When C₇H₈Cl₂O₄ (C2) is calculated with r2SCAN+D3(BJ), the calculated smallest direct gap is 4.057 eV.

When the calcium selenide CaSe (P6₃/mmc) is calculated with HSE06, the calculated smallest direct gap is 3.555 eV. When CaSe (phase not stated) is measured, the smallest direct gap is 4.9 eV (2 K, at X).

When CsB₃S₅ (P1) ([100] axis strained uniaxially by +1.5%) is calculated with r2SCAN+D3(BJ), the calculated smallest direct gap is 2.926 eV.

When ordered Mg₀.₂Zn₀.₈S₀.₂Te₀.₈ (I-4m2) ([110] axis strained uniaxially by +1.5%) is calculated with PBEsol, the calculated smallest direct gap is 1.224 eV.

When rhombohedral perovskite LaCoO₃ is calculated with MS2, the calculated smallest direct gap is 1.078 eV. In experiments on it, the band gap is 0.3 eV.

We ran HSE12 on ordered Sn₀.₂₅Ge₀.₅Si₀.₂₅Se₂ (P-4) (under biaxial strain of -1% in the (100) plane) and found that its calculated smallest direct gap is 2.996 eV.

When the potassium lutetium sulfide KLuS₂ (P6₃/mmc) is calculated with HSE03, the calculated smallest direct gap is 4.021 eV and the hole mass (harmonic mean over directions) is 0.611 m_e.

When the barium tungsten oxide Ba₃W₂O₉ (R-3m) is calculated with evGW@r2SCAN, the calculated smallest direct gap is 4.974 eV.

We ran HSE06 on 2H-MoTe₂ (P6₃/mmc) (sheared by +4.5% between the [11-20] and [0001] axes) and found that its calculated smallest direct gap is 1.443 eV. When unstrained MoTe2 (P63/mmc) is measured, the smallest direct gap is 1.03 eV (room-temperature photoluminescence).

We ran B3LYP on Cs2HfClBr5 (I4mm) and found that its calculated smallest direct gap is 4.823 eV.

When the tantalum vanadium oxide TaVO₅ (Pmc2₁) is calculated with LAK, the calculated smallest direct gap is 2.259 eV.

We ran evGW@r2SCAN on C₁₄H₁₆Cl₂N₂O₆ (P-1) (at 1 GPa) and found that its calculated smallest direct gap is 4.639 eV.

When the lead sulfide PbS₂ (P2₁/c) is calculated with HSE06, the calculated smallest direct gap is 1.791 eV.

When Al₄BP₅ (I-4m2) is calculated with B3LYP, the calculated smallest direct gap is 2.451 eV.

We ran PBE0 on ordered In₀.₂₅Ga₀.₇₅P₀.₂₅Sb₀.₇₅ (Amm2) and found that its calculated smallest direct gap is 1.252 eV and its median energy of the optical transitions is 4.594 eV.

When BaSiO₃ (P2₁2₁2₁) is calculated with PBEsol, the calculated smallest direct gap is 4.865 eV.

When C₁₈H₄Cl₄As₄S₄ (P-1) (at 1 GPa) is calculated with PBEsol+D3(BJ), the calculated smallest direct gap is 0.908 eV.

We ran MS-PBEl on CsRbAs2O5 (P1) and found that its calculated smallest direct gap is 4.517 eV.

We ran r2SCAN on the sodium thorium arsenide Na₂ThAs₂ (P-3m1) (lattice parameters set to Na₂ThP₂ values) and found that its calculated smallest direct gap is 1.877 eV.

When Pb₅SnS₃Te₃ (P3m1) (uniaxial ε_[0001] = +2.4%, ε⊥ = 0) is calculated with HSE06, the calculated smallest direct gap is 1.025 eV, the energy relative to the unstrained cell is 2.871 meV/atom and the uniaxial stress, positive in tension is 1.053 GPa.

When C₈H₆BrN₃O₂ (P-1) (under biaxial strain of -1.2% in the (001) plane) is calculated with DD-r2SCANH, the calculated smallest direct gap is 5.526 eV.

When Cd₃S₂Te (Cm) (+4.5% equibiaxial strain in (001), other strain components zero) is calculated with HSE06, the calculated smallest direct gap is 1.284 eV, the hole mass (harmonic mean over directions) is 0.342 m_e, the energy relative to the unstrained cell is 36.64 meV/atom and the mean in-plane stress, positive in tension is 4.349 GPa.

When C₆H₇FO₃ (P1) is calculated with HSE06+D3, the calculated smallest direct gap is 6.858 eV.

When the lithium indium gallium iodide LiIn₂GaI₄ (P2/m) is calculated with HSE06, the calculated smallest direct gap is 1.315 eV.

When chalcopyrite AgGaS2 (I-42d) (+2% uniaxial strain along [100]) is calculated with HSEsol, the calculated smallest direct gap is 2.131 eV. When unstrained AgGaS2 (chalcopyrite, I-42d) is measured, the band gap is 2.6 eV (direct, approximate).

We ran PBEsol on SrBaHf2O6 (P4/mmm) and found that its calculated smallest direct gap is 3.807 eV.

We ran HSE06 on SnPt2S2Se4 (P3m1) (remark: doubtful) and found that its calculated smallest direct gap is 1.462 eV.

We ran r2SCANh on SnBiSe3 (R-3) (+1.6% biaxial strain in the (0001) plane, other dimensions held) and found that its calculated smallest direct gap is 0.738 eV.

When the iridium gold sulfide IrAuS₄ (P2/m) (+2.25% equibiaxial strain in (001), other strain components zero) is calculated with ωB97X, the calculated smallest direct gap is 6.070 eV.

We ran HSE06@PBE on Zn4TeSSe2 (Cm) (+1.2% uniaxial strain along [010]) and found that its calculated smallest direct gap is 1.822 eV.

When Na6Si2O7 (P2/c) is calculated with DD-r2SCANH, the calculated smallest direct gap is 7.563 eV.

When Sc2TaNbO8 (Pnc2) (-1.2% biaxial strain in the (001) plane) is calculated with HSE06, the calculated smallest direct gap is 4.703 eV.